Calculations on B20 manganese monogermanide with HSE06 hybrid DFT yield a density of states within about 0.4 eV of the Fermi energy of 0.393 states/eV per atom, a spin polarisation of the electronic states near the Fermi level of -19.94 % and a maximum atom-resolved spin moment of 3.117 μ_B. As measured, it has an ordered moment of 1.81 μB (for Mn, in a model of a helix of constant moment, at 1.8 K, by neutron diffraction, on a powder).
With HSE06 hybrid DFT, we obtain for Cu_Au (q = 0) in LaAuCu₄ (F4̄3m) (24-atom cell, from the pure elements) (remark: doubtful: it includes the strain energy of another functional's geometry) a formation energy of 0.98 eV.
Calculations on a (101̄0) slab of CoAg (P3̄m1) (9.3 Å film) with r2SCAN meta-GGA yield a density of states within about 0.2 eV of the Fermi energy of 0.651 states/eV per atom, a spin polarisation of the electronic states near the Fermi level of -59.79 % and a maximum atom-resolved spin moment of 2.100 μ_B.
Calculations on lanthanum scandate (P2₁/m) with r2SCAN meta-GGA (remark: doubtful) yield a hole effective mass (harmonic mean over directions) of 2.122 m₀.